formula, space group, case, measured, theory, atomic volume [Å³ per atom]
orthorhombic La2NiSb, "Pnma, no. 62", -, -, HSE, 27.7
MgB2Se4, I4/m, -, -, GGA-PBEsol, 19.8
trigonal Rh5NiCu4, "P3m1, no. 156", -, -, SevenNet-0 (machine-learned potential), 13.2
monoclinic ZrTa6C7, "C2/m, no. 12", -, -, GGA-PBEsol, 11.2
MgBe2Zn2S5, R3m, -3% biaxial strain in the (10-10) plane, -, r²SCAN, 17.4
Ru6CoCu, Pm-3, -, -, r²SCAN, 13.4
trigonal SnSeTe, "P3m1, no. 156", -, -, optB88-vdW, 29.5
metallic rhodium, -, -, volume = 13.75 Å³/atom (diffraction), GFN1-xTB (tight binding), 14.2